{"compound": "CO2", "space_group": "Pbcn", "system": "at 4 GPa", "method": "HLE17", "calculated band gap [eV]": 8.14}
{"compound": "Fe3Se4", "space_group": "C2/m", "system": "-1% [100] uniaxial strain", "lab value": "Fe3Se4 (C2/m): b = 3.53 Å (diffraction, on the paper's own axes); unstrained Fe3Se4 (monoclinic, pseudo NiAs type, C2/m): density 6.52 g/cm³ (powder, 293 K, X-ray density from cell, neutron diffraction)", "method": "PBEsol", "lattice constant a [Å]": 11.66, "lattice constant b [Å]": 3.449, "lattice constant c [Å]": 5.912, "density [g/cm³]": 7.581, "mean distance to the nearest neighbour [Å]": 2.340, "shortest distance from Fe to its first shell of neighbours [Å]": 2.312}
{"compound": "Mg2CoSn", "space_group": "P63/mmc", "method": "PET-OMat-S (machine-learned potential)", "bulk modulus [GPa]": 72}
{"compound": "AlB3N4", "space_group": "Amm2", "method": "GFN1-xTB (tight binding)", "electron effective mass [m_e]": 1.27}